Experimentally, unstrained ZrB2 (P6/mmm) has a volume of 10.18 Å³/atom (diffraction). According to HSE06, AlB2-type zirconium boride [P6/mmm] (-0.5% isotropic strain within the (10$\bar{1}$0) plane) has a mean atomic volume of 10 Å³ per atom. According to MACE-MPA-0 (machine-learned potential), AlTeS [Cmcm] (4.5 GPa) has a mean atomic volume of 22 Å³ per atom. According to PET-OMat-S (machine-learned potential), TiW$_2$NbC$_4$ [Cmm2] has a mean atomic volume of 11 Å³ per atom. At the GGA-PBEsol level, HgCuTi$_2$ [P4/mmm] shows a mean atomic volume of 16 Å³ per atom. According to HSE06, GaAlB$_2$Sb$_3$As [Pm] has a mean atomic volume of 22 Å³ per atom. At the LDA level, K$_2$GeBr$_4$ [C2/m] (-0.5% isotropic strain within the (001) plane) shows a mean atomic volume of 29 Å³ per atom. According to LDA, ZnMo$_2$Ti$_3$ [P4/mmm] has a mean atomic volume of 15 Å³ per atom. At the PET-OMat-S (machine-learned potential) level, CsCP [R3m] shows a mean atomic volume of 43 Å³ per atom.